barium monosilicide [Cmcm, no. 63] by PBEsol => enthalpy of formation -0.50 eV per atom; vs experiment: formation enthalpy = -100.2 kJ/mol (powder, Knudsen effusion vapour pressures)
CsCl-type nickel monoaluminide, [001], [110] shear strain component = +6.75% by r²SCAN => density of states within about 0.2 eV of the Fermi energy 0.403 states/eV per atom, ⟨vF⟩ 7.239 10⁵ m/s, elastic strain energy 23.59 meV/atom, shear stress σs 9.341 GPa